DFT results

formula, space group, case, functional, result, experimental value
chalcopyrite CdGeAs2, #122, "cadmium-site tin, 1 in 8", r2SCAN meta-GGA, lattice parameter a 6.028 Å; lattice parameter c 11.35 Å; mean distance between the dopant and its 4 nearest neighbours 2.700 Å; change in average atomic volume 1.886 %, -
γ-Ti3O5, C2/c, "W substituting for Ti (site 1 of 2), 4.17% W", r2SCAN meta-GGA, lattice parameter a 10.14 Å; unit-cell parameter b 4.999 Å; lattice parameter c 7.227 Å; mean distance between the dopant and its 6 nearest neighbours 2.066 Å; change in average atomic volume 0.185 %, -
CdZnSi2P4, #82, "zinc-site antimony, 1 in 5", r2SCAN meta-GGA, lattice parameter a 5.631 Å; lattice parameter c 10.34 Å; mean distance between the dopant and its 4 nearest neighbours 2.685 Å; change in average atomic volume 2.092 %, -
Al2Te5, #12, -, HSE06+D3, lattice parameter a 13.95 Å; unit-cell parameter b 4.143 Å; lattice parameter c 10.03 Å; ρ_calc 4.984 g/cc; average nearest-neighbor distance ⟨dNN⟩ 2.653 Å; angle β between the conventional lattice vectors a and c 127.3 °, "a = 13.593, b = 4.153, c = 9.839 Å (cell quoted from ICSD 78941, on the paper's own axes)"
Nb2Mo2S7Se, P3m1, -, r²SCAN+D3(BJ), lattice parameter a 3.264 Å; lattice parameter c 24.61 Å, -
HfV3Al2C2, #156, -, r2SCAN meta-GGA, lattice parameter a 2.981 Å; lattice parameter c 13.47 Å, -
MgHf2C, #160, -, r2SCAN meta-GGA, lattice parameter a 3.278 Å; lattice parameter c 23.51 Å; ρ_calc 8.956 g/cc; average nearest-neighbor distance ⟨dNN⟩ 2.511 Å; min. internuclear distance 2.252 Å, -
Ru3IrCo3, #156, -, r2SCAN meta-GGA, lattice parameter a 2.657 Å; lattice parameter c 28.93 Å, -
L10 MnAl, -, "aluminum-site scandium, 1 in 16", r2SCAN meta-GGA, lattice parameter a 2.757 Å; lattice parameter c 3.590 Å; mean distance between the dopant and its 12 nearest neighbours 2.734 Å; change in average atomic volume 1.758 %, -
Cd3ZnSe3Te, #160, "tellurium-site chlorine, 1 in 4", r2SCAN meta-GGA, lattice parameter a 8.635 Å; lattice parameter c 10.67 Å; mean distance between the dopant and its 4 nearest neighbours 2.767 Å; change in average atomic volume -0.063 %, -
PtNiSi, #129, -, r2SCAN meta-GGA, lattice parameter a 3.554 Å; lattice parameter c 6.002 Å; ρ_calc 12.35 g/cc; average nearest-neighbor distance ⟨dNN⟩ 2.321 Å; min. internuclear distance 2.302 Å, -
SrZrAs2O8, #12, -, HSE06 hybrid DFT, lattice parameter a 8.585 Å; unit-cell parameter b 5.608 Å; lattice parameter c 7.631 Å; ρ_calc 4.129 g/cc; average nearest-neighbor distance ⟨dNN⟩ 1.782 Å; mean separation ⟨d⟩ between strontium and its 6 closest neighbors 2.631 Å, -
SrSc2In3, #123, -, r2SCAN meta-GGA, lattice parameter a 3.685 Å; lattice parameter c 11.31 Å, -
RuRh2Co2, #156, -, r2SCAN meta-GGA, lattice parameter a 2.651 Å; lattice parameter c 20.86 Å, -
Sc3Pd2In4, #143, -, r2SCAN meta-GGA, lattice parameter a 7.716 Å; lattice parameter c 3.563 Å, -
HfTiMoSi6, P2, "V substituting for Hf, 1 in 4", r2SCAN meta-GGA, lattice parameter a 4.722 Å; unit-cell parameter b 6.533 Å; lattice parameter c 4.732 Å; mean distance between the dopant and its 10 nearest neighbours 2.619 Å; change in average atomic volume -2.041 %, -